DFT results

crystal & space group & case & theory & result & measured \\
\hline
CsCl-type CsI & Pm-3m, No. 221 & - & DFT-PBE & average volume per atom 50.8 Å³ per atom & volume 47.62 Å³/atom (diffraction) \\
AgNbO3 & R-3 & - & DFT-r2SCAN & average volume per atom 13.5 Å³ per atom & AgNbO3 (Pbcm): volume 12.15 Å³/atom (292 K, diffraction) \\
KLaSe₂ & R-3m, No. 166 & - & an optimally tuned hybrid with spin-orbit coupling & calculated energy gap 3.57 eV & - \\
Ba₂Cr₂SSe₃ & Pm, No. 6 & - & DFT-PBE & theoretical density 4.82 g/cm3; energy relative to competing phases 78 meV per atom; E_coh 4.09 eV atom⁻¹ & - \\
F₉KZr₂ & P-3m1, No. 164 & - & DFT-PBE & enthalpy of formation -3.61 eV atom⁻¹ & - \\
Ge₃IrNi₃Sb & Pm, No. 6 & - & DFT-r2SCAN & enthalpy of formation -0.25 eV atom⁻¹ & - \\
Rh₃ScZn₄ & Cmcm, No. 63 & - & DFT-r2SCAN & theoretical density 8.97 g/cm3; E_coh 3.82 eV atom⁻¹; total DOS at the Fermi energy 0.284 per eV per atom & - \\
B₂CaFeRh₂ & Cmmm, No. 65 & - & DFT-PBE & theoretical density 7.15 g/cm3; energy relative to competing phases 66 meV per atom; E_coh 5.59 eV atom⁻¹; total DOS at the Fermi energy 0.34 per eV per atom & - \\
AuSiY & P6₃mc, No. 186 & - & DFT-PBE & theoretical density 8.37 g/cm3; energy relative to competing phases -71 meV per atom; E_coh 4.78 eV atom⁻¹; total DOS at the Fermi energy 0.45 per eV per atom & - \\
B₁₀Na₂Nb₃ & R-3m, No. 166 & - & DFT-PBE & average volume per atom 10.4 Å³ per atom & - \\
As₂Au₆Ba & P4/mmm, No. 123 & - & DFT-r2SCAN & G 12 GPa; E-modulus 35 GPa & - \\
FMo₃O₅ & Pmn2₁, No. 31 & - & DFT-PBE & G 115 GPa; E-modulus 295 GPa & - \\
Fe₃MnN₄ & P3m1, No. 156 & - & DFT-r2SCAN & enthalpy of formation -0.19 eV atom⁻¹ & - \\
Cu₂I₄Zn & I-4, No. 82 & - & r2SCAN+rVV10 & total magnetic moment per atom 0.00 Bohr magnetons per atom & - \\
FeMoO₇Sr₃ & I4mm, No. 107 & - & r2SCAN+U & enthalpy of formation -2.64 eV atom⁻¹ & - \\
CsAg2P & I41/amd & - & DFT-HSE06 & enthalpy of formation -0.23 eV atom⁻¹ & - \\
B₄CeCo₄Hf & P4/mmm, No. 123 & - & DFT-r2SCAN & theoretical density 8.90 g/cm3; energy relative to competing phases 34 meV per atom; E_coh 5.92 eV atom⁻¹; total DOS at the Fermi energy 0.43 per eV per atom & - \\
H₃Mn₄O₈ & Pm, No. 6 & - & r2SCAN+U & calculated energy gap 1.13 eV & - \\
O₂Tc & Pbcn, No. 60 & - & DFT-r2SCAN & average volume per atom 10.3 Å³ per atom & - \\
B2 ScZn & Pm-3m, No. 221 & - & DFT-r2SCAN & theoretical density 4.96 g/cm3; energy relative to competing phases -56 meV per atom; E_coh 3.16 eV atom⁻¹; total DOS at the Fermi energy 0.75 per eV per atom & - \\
Ba(OH)₂·H₂O & Pm, No. 6 & - & DFT-PBEsol & average volume per atom 10.2 Å³ per atom & - \\
O₃Ta₂V & P4/mmm, No. 123 & - & DFT-PBE & enthalpy of formation -1.96 eV atom⁻¹ & - \\
RbNi2O4 & R-3m & - & r2SCAN+U & enthalpy of formation -1.10 eV atom⁻¹ & - \\
CoPa2O6 & Immm & - & r2SCAN+U & enthalpy of formation -3.35 eV atom⁻¹ & - \\
BaP₄Rh₄ & C2/m, No. 12 & no spin & r2SCAN+rVV10 & average volume per atom 19.7 Å³ per atom & - \\
AlF₅Li₂ & P-3, No. 147 & - & DFT-r2SCAN & calculated energy gap 9.20 eV & - \\
diopside (CaMgO₆Si₂) & - & - & DFT-HSE06 & total magnetic moment per atom 0.00 Bohr magnetons per atom & - \\
AsMg₂N₃ & Cmc2₁, No. 36 & - & a fit to the RPA's screening (on r2SCAN's bands) & reciprocal screening length 1.35 Å⁻¹ & - \\
Ag₂Se & P6₃/m, No. 176 & - & DFT-r2SCAN & average volume per atom 28.6 Å³ per atom & Ag2Se (P212121): volume 19.86 Å³/atom (290 K, diffraction) \\
IrLiSn₄ & I4/mcm, No. 140 & - & DFT-r2SCAN & theoretical density 8.96 g/cm3; energy relative to competing phases -23 meV per atom; E_coh 3.91 eV atom⁻¹; total DOS at the Fermi energy 0.20 per eV per atom & - \\
YbAuAs & P63mc & no spin & DFT-r2SCAN & theoretical density 11.40 g/cm3; E_coh 3.75 eV atom⁻¹; total DOS at the Fermi energy 0.12 per eV per atom & - \\
MgMn4Te5 & Cmcm & - & r2SCAN+rVV10 & theoretical density 5.98 g/cm3; E_coh 3.46 eV atom⁻¹ & - \\